DFT results

r²SCAN run on CuSrO6I (No. 163) finished: cell volume per atom = 13.7 A^3/atom
SevenNet-0 (machine-learned potential) run on Ga2Co4TaMg (No. 123), ε_[110] = +0.75%, uniaxial finished: cell volume per atom = 12.8 A^3/atom
HSE03 run on AlMn4C2As (No. 187), magnetic ordering: ferromagnetic (remark: doubtful) finished: cell volume per atom = 12.4 A^3/atom
HISS run on Cu3AgRu2 (No. 38), ε_[001] = +1.5%, uniaxial finished: cell volume per atom = 13.6 A^3/atom
HSE run on NaB6C (Amm2), +1% biaxial strain in the (001) plane finished: cell volume per atom = 8.1 A^3/atom
rigid-ion Morse (force field) run on α-PbO2-type SnO2 (Pbcn), -1.2% uniaxial strain along [001] finished: cell volume per atom = 11.8 A^3/atom [measured: unstrained SnO2 (P42/mnm): volume 11.92 Å³/atom (diffraction)]
r²SCAN run on AuRu3Y2 (No. 166) finished: cell volume per atom = 18.3 A^3/atom
GGA-PBEsol run on WZnBa2O6 (No. 225) finished: cell volume per atom = 13.2 A^3/atom [measured: volume 13.37 Å³/atom (diffraction)]
SevenNet-l3i5 (machine-learned potential) run on wurtzite-stannite SnZnCu2S4, +1.2% isotropic strain within the (010) plane finished: cell volume per atom = 20.6 A^3/atom [measured: unstrained SnZnCu2S4 (I-4): volume 20.02 Å³/atom (293 K, diffraction)]
GGA-PBEsol run on InSn2N (No. 160) finished: cell volume per atom = 20.4 A^3/atom
GGA-PBEsol run on AgWSr2O6 (No. 12), ε_[001] = +3.6%, uniaxial finished: cell volume per atom = 13.7 A^3/atom
DFT-LDA run on HgSn4SeTe4 (No. 107) finished: cell volume per atom = 28.8 A^3/atom
r²SCAN run on TaTi2Si3 (No. 65) finished: cell volume per atom = 14.9 A^3/atom
GGA-PBEsol run on Pt2TiLaGe2 (No. 164) finished: cell volume per atom = 18.7 A^3/atom
SCAN+rVV10 run on IrCrTe (No. 63), at 6 GPa finished: cell volume per atom = 17.9 A^3/atom
PET-OMAD-S (machine-learned potential) run on Zn5Hg3S6Te2 (No. 156) finished: cell volume per atom = 23.5 A^3/atom